Relaxed structures from a DFT study of Ge on S's site in ZnS (F-43m)

They can include metastable forms and reference structures, such as a clean host or a free molecule. Learned potentials proposed many of the starting structures, and made any amorphous part.

A periodic cell (GeS63Zn64, atomic moments summing to 1.2 μB), relaxed in r2SCAN:
128
Lattice="-10.7802 0 10.7802 0 10.7802 10.7802 -10.7802 10.7802 0" pbc="T T T"
Zn -2.707 5.397 2.692
Zn -10.77 8.115 2.687
Zn -5.384 8.076 2.698
Zn -0.088 2.774 2.776
S -4.04 4.037 4.043
S -6.734 6.727 4.046
S -9.41 9.415 4.067
S -12.141 12.106 4.056
Zn -2.702 2.694 5.397
Zn -5.389 5.387 5.39
Zn -13.474 8.086 5.387
Zn -8.081 8.074 5.399
Zn -2.69 8.074 5.386
Zn -10.761 10.765 5.39
Zn -5.351 10.758 5.428
Zn -8.07 13.472 5.404
Zn -10.778 16.174 5.4
S -6.736 4.038 6.739
S -9.437 6.733 6.736
S -4.041 6.73 6.738
S -12.129 9.431 6.738
S -6.731 9.419 6.747
S -14.822 12.12 6.737
S -9.43 12.125 6.74
S -12.128 14.818 6.737
Zn -2.733 10.761 8.046
Zn -5.383 2.694 8.078
Zn -8.088 5.399 8.069
Zn -16.173 8.086 8.086
Zn -10.781 8.085 8.082
Zn -5.393 8.074 8.09
Zn -0.002 8.079 8.081
Zn -13.474 10.777 8.088
Zn -8.083 10.777 8.084
Zn -10.778 13.474 8.086
Zn -5.393 13.477 8.084
Zn -13.475 16.169 8.086
S -9.456 4.059 9.403
S -12.131 6.739 9.43
S -6.74 6.722 9.434
S -14.825 9.432 9.434
S -9.433 9.428 9.432
S -4.048 9.422 9.428
S -17.504 12.106 9.418
S -12.127 12.125 9.433
S -6.737 12.125 9.432
S -14.824 14.817 9.432
S -9.432 14.822 9.432
S -12.129 17.51 9.431
Zn -8.022 2.771 10.678
Zn -10.782 5.401 10.778
Zn -18.871 8.114 10.792
Zn -13.479 8.085 10.779
Zn -8.083 8.085 10.777
Zn -2.697 8.081 10.778
Zn -16.173 10.765 10.802
Zn -10.78 10.779 10.78
Zn -5.391 10.778 10.777
Zn -13.475 13.474 10.782
Zn -8.085 13.476 10.78
Zn -2.718 13.48 10.762
Zn -16.163 16.172 10.782
Zn -10.777 16.172 10.783
S -12.148 4.052 12.11
S -14.823 6.733 12.125
S -9.433 6.737 12.127
S -12.127 9.427 12.127
S -6.738 9.428 12.128
Ge -20.202 12.053 12.138
S -14.82 12.124 12.13
S -9.433 12.124 12.127
S -4.045 12.127 12.123
S -17.512 14.822 12.136
S -12.128 14.822 12.128
S -6.737 14.822 12.127
S -14.823 17.514 12.127
S -9.433 17.521 12.128
S -12.132 20.215 12.1
S -17.502 9.422 12.155
Zn -8.086 5.398 13.473
Zn -10.783 8.085 13.477
Zn -13.475 10.777 13.477
Zn -8.085 10.78 13.475
Zn -2.695 10.769 13.454
Zn -16.16 13.471 13.486
Zn -10.78 13.476 13.475
Zn -5.391 13.475 13.473
Zn -13.47 16.177 13.476
Zn -8.088 16.173 13.472
Zn -16.168 18.865 13.475
Zn -18.782 10.828 13.575
S -12.125 6.722 14.82
S -14.813 9.42 14.828
S -9.432 9.428 14.822
S -12.128 12.125 14.823
S -6.738 12.126 14.822
S -20.198 14.828 14.838
S -14.816 14.833 14.821
S -9.434 14.822 14.822
S -17.518 17.518 14.821
S -12.122 17.533 14.81
S -14.822 20.213 14.819
S -17.431 12.142 14.91
Zn -8.085 8.084 16.171
Zn -10.783 10.778 16.169
Zn -5.391 10.778 16.166
Zn -13.478 13.478 16.165
Zn -8.087 13.476 16.169
Zn -16.169 16.174 16.17
Zn -10.784 16.182 16.157
S -12.132 9.421 17.511
S -14.822 12.137 17.518
S -9.437 12.128 17.514
S -17.516 14.835 17.528
S -12.137 14.841 17.498
S -20.212 17.514 17.518
S -14.825 17.523 17.515
S -17.518 20.212 17.515
Zn -10.801 13.483 18.836
Zn -8.101 10.771 18.86
Zn -18.863 16.178 18.873
Zn -13.48 16.177 18.861
S -12.215 12.155 20.123
S -14.838 14.839 20.206
S -17.528 17.533 20.22
S -20.231 20.208 20.197
Zn -10.867 10.846 21.451
Zn -16.181 16.181 21.557

A periodic cell (GeS63Zn64, charge +2), relaxed in r2SCAN:
128
Lattice="-10.7802 0 10.7802 0 10.7802 10.7802 -10.7802 10.7802 0" pbc="T T T"
Ge -10.076 11.606 1.882
Zn -8.079 5.383 2.695
Zn -5.422 8.123 2.706
Zn -8.087 10.732 2.899
Zn -0.356 3.278 2.995
S -11.707 11.929 3.649
S -4.027 4.043 4.005
S -6.709 6.705 4.045
S -9.382 9.235 4.164
Zn -5.388 5.385 5.397
Zn -13.478 8.087 5.391
Zn -2.699 8.09 5.397
Zn -10.651 10.67 5.447
Zn -5.388 10.744 5.419
Zn -8.055 13.457 5.447
Zn -8.009 7.96 5.5
Zn -2.906 2.93 5.621
S -6.731 4.021 6.75
S -4.029 6.717 6.74
S -12.136 9.449 6.729
S -14.803 12.096 6.724
S -12.075 14.825 6.74
S -9.455 6.689 6.781
S -6.718 9.399 6.779
S -9.42 12.118 6.751
Zn -2.792 10.751 8.005
Zn -8.09 5.376 8.085
Zn -5.386 8.043 8.114
Zn -16.181 8.109 8.084
Zn -10.783 8.099 8.086
Zn -13.449 10.774 8.126
Zn -8.068 10.77 8.104
Zn -16.147 13.459 8.069
Zn -10.752 13.457 8.124
Zn -13.467 16.175 8.101
S -9.492 4.024 9.443
S -12.151 6.766 9.417
S -9.435 9.436 9.435
S -4.041 9.414 9.44
S -14.842 9.455 9.439
S -17.514 12.1 9.427
S -12.125 12.135 9.445
S -6.732 12.136 9.432
S -14.822 14.81 9.431
S -9.422 14.827 9.432
S -12.101 17.506 9.42
S -6.747 6.699 9.455
Zn -7.801 2.986 10.496
Zn -2.705 8.027 10.733
Zn -2.78 13.498 10.724
Zn -10.774 5.478 10.759
Zn -18.897 8.144 10.804
Zn -13.486 8.115 10.774
Zn -8.077 8.104 10.775
Zn -16.169 10.775 10.833
Zn -10.774 10.786 10.789
Zn -5.399 10.783 10.768
Zn -13.473 13.476 10.796
Zn -8.083 13.476 10.781
Zn -16.135 16.182 10.794
Zn -10.774 16.16 10.788
S -12.224 4.15 12.051
S -14.873 6.793 12.109
S -9.435 6.764 12.126
S -12.132 9.442 12.126
S -6.738 9.445 12.127
S -14.82 12.128 12.14
S -9.436 12.139 12.125
S -4.039 12.134 12.112
S -12.13 14.826 12.128
S -6.732 14.828 12.12
S -14.81 17.523 12.146
S -9.416 17.503 12.119
S -12.086 20.126 12.121
S -17.565 9.482 12.174
S -17.508 14.818 12.171
Zn -2.731 10.71 13.358
Zn -13.541 5.514 13.466
Zn -8.063 5.472 13.457
Zn -10.784 8.124 13.478
Zn -5.39 8.111 13.472
Zn -13.473 10.779 13.486
Zn -8.097 10.794 13.464
Zn -16.151 13.431 13.515
Zn -10.783 13.48 13.475
Zn -5.415 13.47 13.452
Zn -13.478 16.154 13.482
Zn -10.746 18.767 13.522
S -12.123 6.75 14.824
S -14.826 9.431 14.83
S -9.435 9.451 14.823
S -12.136 12.139 14.82
S -6.746 12.143 14.812
S -14.843 14.826 14.824
S -9.436 14.831 14.819
S -12.152 17.499 14.839
S -17.505 17.55 14.829
S -14.799 20.242 14.814
S -17.499 12.122 14.886
S -20.157 14.895 14.863
Zn -5.419 10.784 16.128
Zn -10.755 5.487 16.216
Zn -8.083 8.12 16.167
Zn -10.799 10.795 16.159
Zn -13.486 13.481 16.161
Zn -8.097 13.487 16.16
Zn -16.171 16.182 16.17
Zn -10.788 16.162 16.164
S -12.138 9.44 17.515
S -9.447 12.143 17.505
S -14.866 12.152 17.492
S -12.159 14.845 17.503
S -17.532 14.861 17.525
S -14.843 17.548 17.513
S -20.193 17.568 17.548
S -17.519 20.244 17.516
Zn -8.125 10.789 18.839
Zn -10.82 13.481 18.803
Zn -13.497 16.198 18.847
Zn -10.786 8.129 18.877
Zn -16.191 13.497 18.855
Zn -18.859 16.203 18.893
S -12.281 12.193 20.075
S -14.87 14.877 20.192
S -17.549 17.583 20.228
S -20.26 20.295 20.245
Zn -11.024 10.858 21.365
Zn -16.211 16.213 21.551

A periodic cell (GeS63Zn64, charge +4), relaxed in r2SCAN:
128
Lattice="-10.7802 0 10.7802 0 10.7802 10.7802 -10.7802 10.7802 0" pbc="T T T"
Zn -2.769 5.412 2.687
Zn -5.376 8.017 2.684
Zn -0.481 3.028 3.018
Zn -7.759 10.299 3.023
S -4.053 4.034 4.034
S -6.747 6.728 4.034
S -9.486 9.399 4.077
S -12.164 12.085 4.079
Zn -2.763 2.698 5.416
Zn -5.397 5.387 5.384
Zn -8.095 8.015 5.406
Zn -13.479 8.087 5.391
Zn -2.705 8.087 5.388
Zn -10.787 10.782 5.455
Zn -0.188 5.582 5.571
Zn -5.217 10.594 5.564
Zn -8.087 13.482 5.621
S -6.747 4.035 6.728
S -9.467 6.734 6.732
S -4.051 6.735 6.73
S -12.136 9.427 6.74
S -6.78 9.424 6.734
S -14.827 12.101 6.734
S -12.136 14.796 6.74
S -9.453 12.115 6.781
Zn -5.365 2.698 8.017
Zn -8.094 5.41 8.014
Zn -2.735 10.776 8.047
Zn -13.48 5.398 8.081
Zn -2.701 5.401 8.08
Zn -16.17 8.087 8.081
Zn -10.792 8.092 8.087
Zn -5.392 8.087 8.078
Zn -13.473 10.774 8.088
Zn -8.087 10.779 8.133
Zn -10.789 13.486 8.138
Zn -5.4 13.481 8.126
Zn -8.087 16.172 8.126
S -9.49 4.076 9.392
S -12.137 6.743 9.424
S -6.775 6.74 9.42
S -14.822 9.427 9.424
S -9.448 9.431 9.428
S -4.054 9.433 9.425
S -17.483 12.084 9.397
S -12.134 12.12 9.428
S -6.742 12.129 9.437
S -14.822 14.796 9.425
S -9.434 14.827 9.438
S -12.133 17.521 9.429
Zn -7.763 3.028 10.3
Zn -0.336 10.464 10.446
Zn -5.209 5.581 10.593
Zn -10.787 5.457 10.774
Zn -13.475 8.092 10.769
Zn -8.084 8.14 10.772
Zn -2.721 8.076 10.771
Zn -16.107 10.782 10.773
Zn -10.78 10.788 10.781
Zn -5.402 10.784 10.778
Zn -13.425 13.486 10.773
Zn -8.094 13.473 10.789
Zn -2.767 13.458 10.765
Zn -10.785 16.168 10.776
Zn -5.414 16.161 10.774
Zn -8.112 18.809 10.772
S -12.169 4.077 12.071
S -14.83 6.734 12.094
S -9.455 6.785 12.107
S -17.486 9.4 12.075
S -12.134 9.431 12.113
S -6.74 9.44 12.127
S -14.782 12.114 12.108
S -9.441 12.126 12.12
S -4.06 12.129 12.128
S -12.124 14.827 12.128
S -6.745 14.82 12.12
S -9.435 17.502 12.127
S -17.592 14.753 12.211
S -14.825 17.52 12.157
S -12.143 20.203 12.15
Ge -19.175 13.184 13.168
Zn -8.086 5.63 13.476
Zn -10.791 8.141 13.477
Zn -5.395 8.133 13.477
Zn -13.429 10.779 13.473
Zn -8.097 10.796 13.465
Zn -2.757 10.778 13.458
Zn -15.941 13.48 13.475
Zn -10.772 13.473 13.467
Zn -5.423 13.477 13.47
Zn -8.09 16.143 13.471
Zn -13.436 16.171 13.476
Zn -10.789 18.808 13.451
S -17.602 12.217 14.74
S -12.142 6.741 14.786
S -14.828 9.424 14.781
S -9.435 9.441 14.821
S -12.125 12.129 14.818
S -6.746 12.124 14.815
S -20.131 14.754 14.751
S -9.442 14.82 14.816
S -12.133 17.525 14.827
S -14.822 20.215 14.831
S -14.801 14.854 14.85
S -17.49 17.547 14.852
Zn -8.091 13.477 16.138
Zn -10.787 16.161 16.149
Zn -8.085 8.133 16.167
Zn -10.784 10.784 16.159
Zn -5.409 10.786 16.153
Zn -13.436 13.48 16.161
Zn -16.15 16.197 16.192
S -12.137 9.434 17.507
S -9.434 12.129 17.5
S -14.838 12.165 17.504
S -12.136 14.835 17.514
S -17.492 14.854 17.541
S -20.187 17.521 17.517
S -14.818 17.528 17.523
S -17.511 20.215 17.519
Zn -10.794 8.076 18.84
Zn -8.105 10.778 18.804
Zn -10.797 13.457 18.794
S -12.159 12.155 20.183
S -14.827 14.836 20.206
S -17.515 17.526 20.209
S -20.193 20.203 20.198

A periodic cell (GeS63Zn64, charge -1, atomic moments summing to 0.6 μB), relaxed in r2SCAN:
128
Lattice="-10.7802 0 10.7802 0 10.7802 10.7802 -10.7802 10.7802 0" pbc="T T T"
Zn -5.382 2.69 2.691
Zn -8.088 5.394 2.692
Zn -10.784 8.101 2.695
Zn -5.38 8.07 2.695
Zn -13.425 10.789 2.682
Zn -8.097 10.757 2.733
S -4.037 4.035 4.041
S -12.084 12.163 4.006
S -6.731 6.719 4.05
S -9.431 9.368 4.099
Zn -8.089 2.691 5.397
Zn -5.386 5.378 5.391
Zn -13.475 8.092 5.391
Zn -8.084 8.061 5.41
Zn -16.162 10.783 5.394
Zn -10.774 10.785 5.355
Zn -5.376 10.779 5.406
Zn -13.453 13.458 5.371
S -6.738 4.038 6.741
S -9.445 6.732 6.744
S -4.042 6.73 6.739
S -12.132 9.449 6.733
S -6.734 9.423 6.748
S -14.822 12.138 6.74
S -9.43 12.125 6.732
S -12.125 14.818 6.737
Zn -8.09 5.404 8.073
Zn -16.169 8.092 8.087
Zn -10.787 8.1 8.075
Zn -5.39 8.083 8.089
Zn -18.871 10.788 8.127
Zn -13.482 10.781 8.085
Zn -8.085 10.784 8.08
Zn -2.708 10.778 8.07
Zn -16.193 13.458 8.108
Zn -10.775 13.471 8.08
Zn -13.478 16.158 8.085
Zn -10.781 18.842 8.067
S -9.471 4.105 9.384
S -6.738 6.735 9.435
S -12.148 6.767 9.418
S -9.432 9.434 9.434
S -4.048 9.424 9.431
S -14.839 9.454 9.438
S -12.128 12.127 9.433
S -6.734 12.127 9.434
S -14.826 14.816 9.437
S -9.432 14.819 9.432
S -12.133 17.499 9.427
S -17.561 12.166 9.475
Zn -8.181 2.834 10.837
Zn -16.166 5.391 10.776
Zn -10.802 5.416 10.765
Zn -18.86 8.102 10.783
Zn -13.492 8.103 10.774
Zn -8.086 8.086 10.784
Zn -16.221 10.79 10.797
Zn -10.781 10.783 10.78
Zn -5.381 10.784 10.783
Zn -13.482 13.47 10.787
Zn -8.082 13.478 10.78
Zn -16.163 16.179 10.789
Zn -10.776 16.175 10.785
Zn -13.485 18.85 10.782
S -12.156 4.086 12.107
S -14.818 6.734 12.122
S -9.431 6.738 12.13
S -17.486 9.387 12.147
S -12.128 9.434 12.128
S -6.735 9.434 12.131
Ge -20.213 12.037 12.127
S -14.831 12.126 12.133
S -9.432 12.127 12.129
S -4.032 12.126 12.128
S -12.13 14.819 12.128
S -6.733 14.819 12.13
S -14.825 17.515 12.138
S -9.432 17.519 12.129
S -12.16 20.165 12.112
S -17.487 14.869 12.153
Zn -10.69 2.828 13.428
Zn -13.481 5.398 13.469
Zn -10.777 8.085 13.475
Zn -13.482 10.784 13.475
Zn -8.083 10.784 13.477
Zn -16.193 13.461 13.492
Zn -10.781 13.477 13.478
Zn -18.841 16.198 13.495
Zn -13.477 16.171 13.482
Zn -16.151 18.885 13.485
S -12.125 6.735 14.824
S -14.816 9.425 14.826
S -9.43 9.434 14.825
S -12.127 12.126 14.825
S -6.735 12.127 14.826
S -14.823 14.822 14.825
S -9.431 14.819 14.826
S -17.495 17.55 14.842
S -12.135 17.513 14.829
S -14.804 20.234 14.823
S -17.476 12.107 14.871
S -20.174 14.884 14.873
Zn -13.474 8.083 16.167
Zn -10.778 10.783 16.178
Zn -18.845 13.463 16.158
Zn -13.48 13.479 16.173
Zn -21.553 16.184 16.185
Zn -16.166 16.172 16.175
Zn -10.787 16.171 16.171
Zn -18.854 18.884 16.187
S -12.13 9.422 17.51
S -14.822 12.128 17.519
S -9.432 12.125 17.526
S -17.51 14.824 17.525
S -12.134 14.824 17.515
S -20.198 17.513 17.515
S -14.822 17.524 17.519
S -17.511 20.232 17.529
Zn -16.163 13.479 18.865
Zn -10.799 13.462 18.88
Zn -18.857 16.172 18.868
Zn -13.479 16.172 18.863
S -12.168 12.106 20.168
S -14.82 14.821 20.215
S -17.508 17.514 20.211
S -20.213 20.148 20.16
Zn -10.77 10.755 21.525
Zn -13.451 13.46 21.546

A periodic cell (GeS63Zn64, charge +1, atomic moments summing to 1.8 μB), relaxed in r2SCAN:
128
Lattice="-10.7802 0 10.7802 0 10.7802 10.7802 -10.7802 10.7802 0" pbc="T T T"
Zn -5.398 2.699 2.699
Zn -8.081 5.384 2.699
Zn -2.715 5.413 2.703
Zn -5.368 8.064 2.704
Zn -0.133 2.827 2.828
Zn -7.948 10.643 2.831
S -4.04 4.042 4.043
S -6.736 6.738 4.044
S -9.449 9.412 4.062
S -12.146 12.109 4.061
Zn -8.081 2.699 5.383
Zn -2.715 2.706 5.41
Zn -5.388 5.392 5.392
Zn -0.008 5.412 5.41
Zn -13.477 8.083 5.392
Zn -8.076 8.065 5.412
Zn -2.696 8.084 5.392
Zn -10.779 10.782 5.422
Zn -5.367 10.773 5.413
Zn -8.085 13.475 5.419
S -6.737 4.042 6.739
S -9.442 6.736 6.737
S -4.042 6.736 6.738
S -12.13 9.428 6.74
S -6.736 9.43 6.736
S -14.822 12.118 6.737
S -9.432 12.127 6.748
S -12.127 14.822 6.736
Zn -5.369 2.706 8.064
Zn -13.477 5.392 8.083
Zn -8.077 5.413 8.064
Zn -2.696 5.392 8.083
Zn -16.168 8.083 8.083
Zn -10.78 8.089 8.088
Zn -5.389 8.084 8.084
Zn -0.009 8.064 8.063
Zn -13.471 10.78 8.089
Zn -8.081 10.777 8.092
Zn -2.717 10.773 8.063
Zn -10.784 13.48 8.093
Zn -5.393 13.475 8.088
Zn -8.085 16.167 8.089
S -9.448 4.06 9.415
S -12.131 6.738 9.43
S -6.736 6.735 9.432
S -14.82 9.428 9.43
S -9.434 9.431 9.432
S -4.041 9.43 9.431
S -17.498 12.109 9.413
S -12.127 12.124 9.433
S -6.737 12.127 9.433
S -14.823 14.823 9.432
S -9.431 14.821 9.433
S -12.129 17.518 9.431
Zn -7.95 2.826 10.648
Zn -0.136 10.642 10.645
Zn -10.779 5.421 10.781
Zn -5.369 5.413 10.772
Zn -13.472 8.089 10.78
Zn -8.081 8.093 10.777
Zn -2.717 8.065 10.771
Zn -16.137 10.782 10.781
Zn -10.778 10.782 10.782
Zn -5.397 10.777 10.776
Zn -13.467 13.479 10.776
Zn -8.086 13.473 10.782
Zn -2.724 13.475 10.781
Zn -10.784 16.164 10.776
Zn -5.394 16.167 10.78
Zn -8.086 18.835 10.781
S -12.146 4.06 12.112
S -14.823 6.736 12.118
S -9.432 6.746 12.128
S -17.497 9.412 12.111
S -12.127 9.431 12.126
S -6.736 9.431 12.13
Ge -20.214 12.129 12.127
S -14.812 12.126 12.128
S -9.432 12.125 12.128
S -4.052 12.126 12.128
S -17.498 14.841 12.145
S -12.127 14.821 12.129
S -6.737 14.821 12.127
S -14.822 17.516 12.138
S -9.432 17.507 12.128
S -12.148 20.192 12.146
Zn -8.086 5.422 13.475
Zn -10.784 8.093 13.479
Zn -5.393 8.089 13.476
Zn -13.468 10.776 13.479
Zn -8.086 10.781 13.474
Zn -2.727 10.782 13.475
Zn -16.14 13.476 13.475
Zn -10.779 13.473 13.474
Zn -13.471 16.167 13.475
Zn -10.779 18.836 13.475
S -12.128 6.735 14.824
S -14.824 9.43 14.825
S -9.431 9.43 14.824
S -17.498 12.142 14.842
S -12.127 12.127 14.823
S -6.737 12.124 14.823
S -20.196 14.84 14.841
S -14.819 14.824 14.826
S -9.433 14.821 14.823
S -17.514 17.519 14.827
S -12.13 17.514 14.826
S -14.825 20.208 14.826
Zn -8.085 8.089 16.167
Zn -10.784 10.776 16.163
Zn -5.394 10.78 16.166
Zn -13.472 13.474 16.168
Zn -16.168 16.172 16.172
Zn -10.78 16.167 16.167
S -12.129 9.43 17.519
S -14.822 12.136 17.518
S -9.432 12.126 17.508
S -17.514 14.824 17.521
S -12.13 14.824 17.515
S -20.203 17.516 17.518
S -14.822 17.516 17.518
S -17.514 20.208 17.516
Zn -8.086 10.781 18.833
Zn -10.779 13.476 18.836
S -12.146 12.142 20.194
S -14.825 14.824 20.21
S -17.514 17.514 20.21
S -20.196 20.192 20.193

A periodic cell (GeS63Zn64, charge +3, atomic moments summing to 0.5 μB), relaxed in r2SCAN:
128
Lattice="-10.7802 0 10.7802 0 10.7802 10.7802 -10.7802 10.7802 0" pbc="T T T"
Zn -8.077 8.081 0.038
Zn -8.084 5.391 2.696
Zn -2.801 5.441 2.682
Zn -10.743 8.083 2.703
Zn -5.396 8.095 2.704
Zn -0.508 2.987 2.928
Zn -7.857 10.728 2.917
S -4.064 4.047 4.036
S -6.745 6.753 4.036
S -9.423 9.487 4.031
S -12.186 12.077 4.064
Zn -2.771 2.692 5.4
Zn -5.404 5.411 5.38
Zn -8.078 8.099 5.383
Zn -2.696 8.084 5.401
Zn -10.764 10.782 5.431
Zn -5.249 10.675 5.532
Zn -7.981 13.375 5.535
Zn -0.241 5.603 5.625
S -6.745 4.045 6.722
S -4.039 6.724 6.745
S -9.457 6.778 6.696
S -12.138 9.444 6.726
S -14.836 12.102 6.729
S -12.142 14.773 6.747
S -6.737 9.408 6.768
S -9.433 12.111 6.776
Zn -5.384 2.691 8.019
Zn -8.097 5.447 7.981
Zn -10.798 8.102 8.071
Zn -5.384 8.082 8.088
Zn -13.471 10.781 8.089
Zn -8.081 10.761 8.128
Zn -2.691 10.762 8.092
Zn -10.755 13.472 8.136
Zn -5.391 13.471 8.097
Zn -13.478 16.168 8.091
Zn -8.071 16.163 8.135
Zn -10.774 18.843 8.07
S -9.516 4.128 9.327
S -6.771 6.724 9.425
S -12.148 6.755 9.414
S -14.835 9.443 9.42
S -9.445 9.416 9.436
S -4.037 9.422 9.448
S -17.504 12.077 9.379
S -12.125 12.12 9.434
S -6.742 12.13 9.436
S -14.817 14.772 9.424
S -12.128 17.514 9.435
S -9.428 14.832 9.451
Zn -7.882 2.976 10.271
Zn -0.302 10.474 10.483
Zn -5.194 5.567 10.568
Zn -10.8 5.465 10.767
Zn -13.49 8.102 10.762
Zn -8.089 8.114 10.784
Zn -16.129 10.78 10.795
Zn -10.775 10.781 10.785
Zn -5.407 10.781 10.77
Zn -13.425 13.47 10.804
Zn -8.085 13.475 10.795
Zn -2.778 13.458 10.757
Zn -10.772 16.181 10.79
Zn -5.408 16.174 10.775
Zn -13.501 18.838 10.786
S -12.229 4.121 12.055
S -9.439 6.737 12.123
S -14.863 6.776 12.103
S -12.124 9.416 12.114
S -6.744 9.433 12.124
S -17.525 9.482 12.135
S -14.783 12.107 12.126
S -9.434 12.125 12.127
S -4.069 12.128 12.124
S -12.111 14.831 12.133
S -6.742 14.832 12.126
S -9.427 17.528 12.134
S -17.66 14.564 12.226
S -14.837 17.494 12.155
S -12.145 20.199 12.157
Ge -19.491 13.07 12.821
Zn -8.088 5.478 13.461
Zn -10.777 8.115 13.472
Zn -5.421 8.099 13.47
Zn -13.434 10.759 13.479
Zn -8.092 10.791 13.47
Zn -2.777 10.765 13.454
Zn -10.768 13.475 13.476
Zn -5.422 13.482 13.47
Zn -13.428 16.167 13.487
Zn -16.024 13.376 13.574
S -20.087 14.54 14.644
S -12.138 6.724 14.793
S -14.793 9.407 14.825
S -9.439 9.434 14.818
S -12.126 12.129 14.819
S -6.744 12.126 14.819
S -14.799 14.845 14.834
S -9.435 14.832 14.819
S -17.521 17.495 14.822
S -12.117 17.545 14.816
S -14.842 20.194 14.817
S -17.333 12.088 15.005
Zn -8.091 8.103 16.139
Zn -5.411 10.776 16.15
Zn -8.092 13.484 16.142
Zn -10.792 10.781 16.156
Zn -13.465 13.469 16.167
Zn -16.154 16.177 16.186
Zn -10.785 16.174 16.152
Zn -13.478 18.867 16.168
S -12.114 9.422 17.527
S -9.438 12.128 17.493
S -17.506 14.844 17.541
S -12.139 14.837 17.501
S -20.183 17.501 17.513
S -14.823 17.527 17.516
S -17.525 20.194 17.5
S -14.773 12.139 17.569
Zn -8.107 10.765 18.785
Zn -10.807 13.46 18.782
Zn -13.484 16.174 18.856
Zn -16.172 18.867 18.861
S -12.123 12.164 20.218
S -14.836 14.837 20.204
S -17.524 17.545 20.223
S -20.184 20.203 20.203

A periodic cell (GeS26Zn27, charge +2), relaxed in r2SCAN with forces of up to 0.11 eV/Å left:
54
Lattice="-8.0852 0 8.0852 0 8.0852 8.0852 -8.0852 8.0852 0" pbc="T T T"
Zn -2.724 5.379 2.719
Zn -5.229 8.067 2.899
Zn -0.274 2.979 2.967
S -9.415 9.362 4.037
S -4.045 3.995 4.05
S -6.733 6.712 4.064
Zn -10.786 5.391 5.395
Zn -5.376 5.365 5.388
Zn -2.707 7.984 5.392
Zn -8.051 8.053 5.448
Zn -10.779 10.766 5.396
Zn -8.106 13.464 5.415
Zn -5.373 10.75 5.456
S -6.787 4.022 6.727
S -9.444 6.725 6.749
S -9.43 12.086 6.746
S -4.057 6.687 6.762
S -12.137 9.364 6.752
S -6.735 9.414 6.761
Zn -5.132 2.964 7.826
Zn -8.084 5.42 8.097
Zn -10.746 8.059 8.136
Zn -5.395 8.07 8.093
Zn -8.076 10.761 8.106
Zn -2.762 10.763 8.07
Zn -10.764 13.457 8.077
Zn -5.415 13.463 8.105
S -9.461 4.031 9.397
S -6.741 6.724 9.437
S -9.421 9.415 9.447
S -4.059 9.416 9.431
S -6.742 12.113 9.439
S -9.421 14.823 9.426
S -12.143 6.732 9.458
Ge -14.867 9.096 9.47
S -12.116 12.108 9.487
Zn -2.742 8.063 10.746
Zn -5.404 5.422 10.782
Zn -8.087 8.068 10.784
Zn -10.731 10.748 10.808
Zn -5.407 10.764 10.773
Zn -8.074 13.458 10.777
S -9.425 6.691 12.122
S -6.753 9.419 12.119
S -9.437 12.151 12.124
S -12.131 14.814 12.134
S -12.045 9.45 12.225
S -14.78 12.107 12.156
Zn -5.433 8.067 13.434
Zn -8.113 10.761 13.42
S -9.544 9.468 14.723
S -12.145 12.157 14.836
S -14.842 14.824 14.836
Zn -8.289 8.096 15.966

A periodic cell (GeS26Zn27, charge +2), relaxed in r2SCAN with forces of up to 0.11 eV/Å left:
54
Lattice="-8.0852 0 8.0852 0 8.0852 8.0852 -8.0852 8.0852 0" pbc="T T T"
Zn -2.699 5.357 2.703
Zn -0.284 2.966 2.968
S -4.04 3.993 4.04
S -6.717 6.739 4.024
S -9.436 9.365 4.046
Zn -5.367 5.387 5.352
Zn -2.694 7.986 5.373
Zn -8.043 8.059 5.423
Zn -5.362 10.745 5.436
Zn -10.788 10.759 5.396
Zn -8.097 13.442 5.39
S -6.782 4.037 6.691
S -9.429 6.72 6.722
S -4.047 6.693 6.743
S -6.726 9.412 6.743
S -9.43 12.08 6.735
S -12.163 9.352 6.765
Zn -5.143 2.986 7.81
Zn -8.078 5.416 8.08
Zn -10.729 8.047 8.115
Zn -5.388 8.068 8.077
Zn -8.067 10.759 8.09
Zn -2.75 10.754 8.052
Zn -5.394 13.447 8.091
Zn -10.746 13.471 8.059
Ge -14.674 9.084 9.276
S -9.442 4.014 9.376
S -12.115 6.705 9.437
S -6.736 6.721 9.419
S -9.415 9.409 9.429
S -4.051 9.414 9.414
S -6.731 12.107 9.425
S -9.405 14.84 9.405
S -12.102 12.112 9.463
Zn -2.732 8.066 10.733
Zn -5.399 5.417 10.762
Zn -8.081 8.062 10.77
Zn -10.721 10.747 10.79
Zn -5.396 10.758 10.76
Zn -8.057 13.469 10.751
Zn -13.286 8.075 10.942
S -9.415 6.682 12.108
S -6.741 9.41 12.103
S -14.772 12.096 12.132
S -9.422 12.159 12.095
S -12.121 14.806 12.11
S -12.035 9.45 12.203
Zn -5.427 8.048 13.413
Zn -8.104 10.761 13.394
Zn -10.778 13.472 13.461
S -9.527 9.465 14.704
S -12.129 12.146 14.815
S -14.825 14.798 14.811
Zn -8.266 8.088 15.938
